Calculated properties

| formula | symmetry | theory | polycrystalline Poisson's ratio ν (Hill average) | aggregate compressional wave velocity V_P [km s⁻¹] | transverse acoustic velocity v_T in polycrystalline form [km s⁻¹] | elastic Debye temperature θ_D [K] | experiment |
|---|---|---|---|---|---|---|---|
| cubic Laves phase NbCr2 | - | PBEsol | 0.381 | 6.417 | 2.812 | 397.2 | Poisson's ratio 0.34 (experiment quoted from Chu et al. 1995), Debye temperature 453.9 K (from elastic constants, from measured elastic moduli) |
| Ni2In | Fd-3m, No. 227 | BEEF-vdW | 0.396 | 4.231 | 1.754 | 243.0 | - |
| Na3EuBi2S6 | C2/m, No. 12 | PBEsol | 0.263 | 3.897 | 2.211 | 256.1 | - |
| LiZrRhSi | F-43m | LDA | 0.294 | 6.326 | 3.419 | 470.5 | - |